Boltzmann equation in r2SCAN+U predicts that 2H-YCuO₂ (temperature: 300) has a r2SCAN+U direction-averaged lattice thermal conductivity κL at 300 K of 23.8 W/(m K), a lattice thermal conductivity along the least conductive direction at 300 K (BTE, r2SCAN+U) of 20.95 W/(m K), a ratio of maximum to minimum directional lattice thermal conductivity at 300 K from the Boltzmann transport equation with r2SCAN+U of 1.42, an average phonon linewidth-to-frequency ratio at 300 K from the Boltzmann transport equation with r2SCAN+U of 1.55 % and a relative contribution of phonon coherences to the lattice thermal conductivity at 300 K (BTE, r2SCAN+U) of 0.62 %.
Boltzmann equation in r2SCAN+U gives trigonal Cs₄Li₃Fe₂Cr₃O₁₆ in P3 (temperature: 300) an average phonon linewidth-to-frequency ratio at 300 K from the Boltzmann transport equation with r2SCAN+U of 14.41 %.
DD-r2SCANH with spin-orbit coupling gives cubic ordered In₀.₂₅Ga₀.₇₅N in P4̄3m a calculated bandgap of 2.44 eV. Measurements on In0.25Ga0.75N (alloy, P63mc) find a band gap of 2.55 eV (film, 105 nm, 295 K, optical transmission).
r2SCAN predicts that Sn7SiO4 in P-4 has an average volume per atom of 26.6 Å³ per atom.
r2SCAN gives rhombohedral Sr₃SnS₄ in R3̄m a magnetic moment per atom of 0.00 μB per atom.
r2SCAN+U gives orthorhombic PdWO₄ in Pnma a ΔHf of -1.53 eV per atom.
r2SCAN predicts that tetragonal CsNi₂Ge₂ in I4/mmm has a crystal density of 5.69 g cm⁻³, a formation energy with respect to competing phases of 120 meV/atom, a cohesive energy Ec of 3.71 eV per atom and a Fermi-level density of states of 0.52 per eV per atom.
r2SCAN's bands fitted to HSE06's (with spin-orbit coupling) predicts that Mg3Sb2 in I-42d (temperature: 900, bands: hse06, carriers: holes, doping: 19) has an Eg of the adopted band structure in HSE06 with spin-orbit interaction of 1.52 eV.
PBEsol predicts that Sn3Ge in Cc has an average volume per atom of 31.6 Å³ per atom.
r2SCAN predicts that tetragonal Pt₂TaO₆ in P4₂/mnm has a magnetic moment per atom of 0.11 μB per atom.
r2SCAN gives orthorhombic TiO₂ in Pbcn an average volume per atom of 10.3 Å³ per atom. In the lab, TiO2 (P42/mnm) shows a volume of 10.41 Å³/atom (diffraction).
r2SCAN gives cubic HfVF₆ in Fm3̄m (remark: the magnetic order is undecided) a magnetic moment per atom of 0.38 μB per atom.